How well do first-principles methods describe NaEu(C2O4)(SO3)·3H2O (P-1)?

Volume
- experiment: 10.64 Å³/atom (100 K, diffraction)
- calculated, r2SCAN+rVV10: 10.54 Å³/atom